{"formula": "tetragonal lead titanate (PbTiO3)", "sg": "P4mm, tetragonal", "xc": "LDA", "cell volume per atom [Å³/atom]": 12.1, "measured": "volume = 12.67 Å³/atom (158 K, diffraction)"}
{"formula": "monoclinic Pd5As", "sg": "C2/m, monoclinic", "xc": "r²SCAN", "cell volume per atom [Å³/atom]": 15.1, "measured": "Pd5As (C2): volume = 14.81 Å³/atom (diffraction)"}
{"formula": "Sr3Pb", "sg": "Pm-3m", "xc": "PBE", "cell volume per atom [Å³/atom]": 40.1}
{"formula": "orthorhombic ScNi2SiC", "sg": "Cmcm, orthorhombic", "xc": "r²SCAN", "cell volume per atom [Å³/atom]": 12.2}
{"formula": "trigonal Si3BC3P", "sg": "P3m1, trigonal", "xc": "r²SCAN", "cell volume per atom [Å³/atom]": 10.7}
{"formula": "trigonal Co2Ga3", "sg": "P-3m1, trigonal", "xc": "r²SCAN", "cell volume per atom [Å³/atom]": 13.5}
{"formula": "monoclinic tungsten diarsenide (WAs2)", "sg": "C2/m, monoclinic", "xc": "r²SCAN", "cell volume per atom [Å³/atom]": 17.0}
{"formula": "CaMgSi", "sg": "P4/nmm", "xc": "r²SCAN", "cell volume per atom [Å³/atom]": 23.3, "measured": "CaMgSi (Pnma): volume = 22.93 Å³/atom (296 K, diffraction)"}
{"formula": "cubic perovskite LiSrF3", "xc": "r²SCAN", "cell volume per atom [Å³/atom]": 11.1}
{"formula": "hexagonal KBaPt3Sb3", "sg": "P-6, hexagonal", "xc": "r2SCAN+rVV10", "cell volume per atom [Å³/atom]": 31.8}
{"formula": "tetragonal ThGeSi", "sg": "I-4m2, tetragonal", "case": "ISPIN = 1", "xc": "r2SCAN+rVV10", "cell volume per atom [Å³/atom]": 21.4}
{"formula": "orthorhombic LiB4O2N3", "sg": "Fmm2, orthorhombic", "xc": "r2SCAN+rVV10", "cell volume per atom [Å³/atom]": 9.7}
{"formula": "monoclinic Tb2ScNi2", "sg": "C2/m, monoclinic", "xc": "r²SCAN", "cell volume per atom [Å³/atom]": 21.1}
{"formula": "hexagonal BaNiAs", "sg": "P6_3/mmc, hexagonal", "xc": "PBE", "cell volume per atom [Å³/atom]": 24.3}
{"formula": "BaYPd2", "sg": "Pmmn", "xc": "r²SCAN", "cell volume per atom [Å³/atom]": 27.0}
{"formula": "β-hafnium nitride iodide", "xc": "r2SCAN+D4", "cell volume per atom [Å³/atom]": 20.9}